formula, symmetry, system, theory, remark, maximum zone-center phonon frequency (no LO-TO splitting) [cm^-1], experiment
TiRhCoTl, F-43m, -, SevenNet-0 (machine-learned potential), without LO-TO splitting, 153, -
Hf2ZrNi4Sb4, I-42m, -, DFT (PBEsol), without LO-TO splitting, 253, -
YLuTa2N4O2, Fmm2, -, MACE-MPA-0+D3(BJ) (machine-learned potential), without LO-TO splitting, 958, -
Ca3Ga4Al2, C2/m, -, PET-MAD-S 1.6 (machine-learned potential), without LO-TO splitting, 310, -
PbGe8Si3, P3m1, -, GFN1-xTB (tight binding), without LO-TO splitting, 362, -
NpAl3, Pm-3m, "uniaxial strain ∥ [110]: +4.5%, transverse dimensions constant", SevenNet-0 (machine-learned potential), not the ground state; without LO-TO splitting, 215, -
Ti4FeAu3, P4/mmm, -, MACE-MPA-0 (machine-learned potential), without LO-TO splitting, 268, -
ZrGeO4, Cmmm, -, SevenNet-0+D3(BJ) (machine-learned potential), without LO-TO splitting, 769, "ZrGeO4 (I41/a): highest zone-centre phonon 802 cm⁻¹ (powder, Raman spectroscopy)"
GdAgOTe, P4/nmm, -, DFT (PBEsol), without LO-TO splitting, 442, -
Pb2HgTe2Cl2, C2/m, -, SevenNet-l3i5 (machine-learned potential), doubtful: it relaxed to a cell whose proportions differ from the given one's by over 8%; without LO-TO splitting, 182, -
HfMo2C2, R-3m, -, MACE-MPA-0 (machine-learned potential), without LO-TO splitting, 556, -
TiPdGe, P-6m2, -, SevenNet-0 (machine-learned potential), without LO-TO splitting, 193, -
CoPt6In, P4/mmm, -, DFT (PBEsol), not the ground state; without LO-TO splitting, 199, -
BeCd6S7, R3, -, DFT (PBEsol), without LO-TO splitting, 493, -
LuPo, Fm-3m, -, r2SCAN meta-GGA, without LO-TO splitting, 122, -
Hf3Sc3Ru4Ir2, P4/mmm, -, DFT (PBEsol), without LO-TO splitting, 301, -